HSE06 gives cesium silicofluoride in Fm3̄m a theoretical band-gap energy of 9.54 eV.
HSE06 predicts that Ni3TeO6-type Mn₂ScSbO₆ has a theoretical band-gap energy of 3.42 eV.
r²SCAN0 predicts that caesium bromate in R3m has a theoretical band-gap energy of 6.85 eV.
HSE06 predicts that KHgBO3 in P21/m has a theoretical band-gap energy of 3.31 eV.
r2SCAN gives LaIrPb in P6̄2m a theoretical band-gap energy of 0.00 eV.
HSE06 gives CsRbCaSi₄ in P2₁/m a theoretical band-gap energy of 2.10 eV.
r²SCAN+rVV10 gives ThNI in P4/nmm a theoretical band-gap energy of 3.04 eV.
HSE06 predicts that Ba₃Tm₂S₆ in I4/mmm (remark: 4f levels left out) has a theoretical band-gap energy of 2.46 eV.
HSE06 gives Tl₄WO₅ in F4̄3m a theoretical band-gap energy of 3.57 eV.
HSE06 predicts that Cs₃AuF₄ in Pm3̄m has a theoretical band-gap energy of 2.21 eV.
HSE06 gives CsNbI₆ in C2/c a theoretical band-gap energy of 1.17 eV.
r²SCAN+rVV10 predicts that NiGeI in P4/nmm has a theoretical band-gap energy of 0.00 eV.
HSE06 gives BiB3O6 in C2 a theoretical band-gap energy of 5.18 eV. Experiment gives BiB3O6 (C2) a band gap of 4.55 eV (single crystal).
HSEsol predicts that BaMg2P2 in P-3m1 has a theoretical band-gap energy of 1.72 eV.
r2SCAN gives TaIr₅BeP in P4/mmm a theoretical band-gap energy of 0.00 eV.
r²SCAN+rVV10 gives Mn₃Cu₄Be₂Bi in P4/nmm a theoretical band-gap energy of 0.00 eV.
HSE06 predicts that Cs₂PbSnTe₄ in I4̄2m has a theoretical band-gap energy of 1.08 eV.
HSE06 gives BaGd₂Th₂O₈ in R3̄m a theoretical band-gap energy of 4.77 eV.
r²SCAN+U+rVV10 gives LiCr₃O₈ in Pnnm a theoretical band-gap energy of 1.93 eV.
r2SCAN gives Hg₄FeSe₅ in Cm a theoretical band-gap energy of 0.00 eV.
HSE06 predicts that ZnBe3Se4 in Pmn21 has a theoretical band-gap energy of 3.86 eV.
HSE06 gives Cs₂RbInCl₆ in R3̄ a theoretical band-gap energy of 5.28 eV.
HSE06 predicts that YAuTe₂ in P3̄m1 has a theoretical band-gap energy of 0.52 eV.
r2SCAN gives ScMnH₈ in P4̄2m a theoretical band-gap energy of 0.00 eV.
HSE06 predicts that Zr2TeBr6 in C2/m has a theoretical band-gap energy of 1.73 eV.
HSE06 gives Ruddlesden-Popper Sr2ZrO4 in I4/mmm a theoretical band-gap energy of 4.74 eV.
r²SCANh predicts that RbTlRe₂O₈ in I4̄ has a theoretical band-gap energy of 4.63 eV.
GW (G₀W₀@r²SCAN) predicts that Li₅NS in P4/mmm (start: r²SCAN) has a theoretical band-gap energy of 3.17 eV.
r²SCAN+U gives RbCoO₂ in P2₁/c a theoretical band-gap energy of 1.64 eV.
r2SCAN predicts that Y₂Pt₅Au in Pbam has a theoretical band-gap energy of 0.00 eV.
r2SCAN predicts that LuCoRuSn in F4̄3m has a theoretical band-gap energy of 0.00 eV.
r²SCAN+rVV10 predicts that RbAg₂As in I4₁/amd has a theoretical band-gap energy of 0.47 eV.